DFT results

compound, space group, system, theory, remark, result, experiment
Pb₃SnTe₃S, #123, -, DFT (PBE), -, ΔHf -0.35 eV atom⁻¹, -
Pb2SSe, R-3m, "(11-20) surface, 8.5 Å film", DFT (PBEsol), -, electron affinity 3.52 eV, -
CeCu₂SiGe, #107, -, DFT (PBEsol), -, unit cell dimension a 4.068 Å; cell parameter along the c axis 9.839 Å, -
Sb2Se3, Pnma, -, PBE+D3(BJ), -, cell volume per atom 26.3 Å3/atom, volume 27.09 Å³/atom (diffraction)
HfTiSi2, P21/m, -, optB86b-vdW, -, computed bandgap 0.00 eV, -
Fe₅PtNi₄, #123, -, PET-OMat-S (machine-learned potential), -, frequency of the lowest Γ-point optical mode (negative values denote imaginary frequencies) 57.75 cm-1, -
rhombohedral boron nitride, -, "two-dimensional structure, 3 layers thick", HSE06@PBE, doubtful, electron affinity 0.85 eV, "BN (cubic, F-43m): electron affinity -0.3 eV"
gallium(III) antimonide (GaSb), -, -, DFT (PBE), -, B0 46 GPa, bulk modulus 55 GPa (crystalline)
gallium monophosphide (GaP), -, "phosphorus-site tin, 1 out of 16", DFT (PBEsol), -, unit cell dimension a 5.476 Å; mean dopant–neighbour distance over the 4 closest atoms 2.538 Å; volumetric strain based on volume per atom 2.308 %, -
ordered AlSb₀.₅P₀.₅, #115, "neutral aluminum on the antimony site, 32-atom supercell, elemental reference states", MACE-MPA-0 (machine-learned potential), -, defect formation enthalpy ΔHf 1.44 eV, -
SrSn₂As₂, #166, "neutral missing arsenic atom, referenced to the elemental phases, 35 atoms per supercell, biaxial ε∥ = +1.6% in (0001)", DFT (PBE), doubtful: it includes the strain energy of another functional's geometry, defect formation enthalpy ΔHf 1.96 eV, -
rock-salt PbSe, Fm-3m, -, DFT (PBE), -, B0 47 GPa, bulk modulus 54 GPa (clausthalite)
Au2CuSn, P4mm, -, DFT-LDA, -, D(E) averaged from about 0.4 eV below to about 0.4 eV above EF 0.267 states/eV per atom, -
ordered Zn₀.₅Cd₀.₅In₂O₄, #216, -, DFT (PBEsol), -, B0 144 GPa, -
ordered Hf₀.₅Zr₀.₂₅Ti₀.₂₅O₂, #6, "oxygen-site nitrogen (site 1 of 8), 1 out of 16", DFT (PBE), -, unit cell dimension a 6.420 Å; length of lattice vector b 4.009 Å; cell parameter along the c axis 9.436 Å; mean dopant–neighbour distance over the 3 closest atoms 2.134 Å; volumetric strain based on volume per atom 0.914 %, -
SbNi2AlO6, R3, -, RPBE, -, largest local spin magnetic moment μ_spin 1.528 μ_B, -